Simulation summary

[PET-OMat-S (machine-learned potential)] Ca4ZnAl (P4/mmm): volume = 30.7 Å³/atom
[r²SCAN-L] tetragonal Pd2InTi (P4/mmm, tetragonal): volume = 17.0 Å³/atom
[r²SCAN+D3(BJ)] monoclinic Bi2As3P3S12 (Pm, monoclinic): volume = 22.3 Å³/atom
[DFT (LDA)] rhombohedral BaIrNiCu (R3m, rhombohedral): volume = 19.8 Å³/atom
[AM05] In5As4Sb (I-4m2): volume = 29.7 Å³/atom
[N12] monoclinic CuAgGeS2Te (Cm, monoclinic), biaxially strained by +1.5% in the (010) plane: volume = 22.9 Å³/atom
[AM05] tetragonal Ni3In (I4/mmm, tetragonal): volume = 12.4 Å³/atom
[MACE-MPA-0 (machine-learned potential)] TaAu (Cmme), at 10 GPa (remark: doubtful: it relaxed to a cell whose proportions differ from the given one's by over 8%): volume = 16.9 Å³/atom
[PET-OMat-S (machine-learned potential)] tetragonal Pd2FeAu (P4/mmm, tetragonal): volume = 15.2 Å³/atom
[CHGNet 0.3.0+D3(BJ) (machine-learned potential)] orthorhombic perovskite LaGaO3: volume = 12.0 Å³/atom [experimental value: volume = 11.78 Å³/atom (diffraction)]
[DFT-HSE06] Y2BiTe (R-3m): volume = 30.1 Å³/atom
[vdW-DF-C09] trigonal MgCdSTe (P3m1, trigonal): volume = 28.5 Å³/atom
[DFT-HSE06] SrCd4 (I4/mmm): volume = 27.5 Å³/atom
[rVV10] Si5Ge3Sn2 (R3m): volume = 24.9 Å³/atom
[DFT-PBEsol] trigonal Li2PbF6 (P-31m, trigonal): volume = 11.4 Å³/atom
[AM05] hexagonal WSi2 (P6222): volume = 13.2 Å³/atom [experimental value: WSi2 (I4/mmm): volume = 13.48 Å³/atom (diffraction)]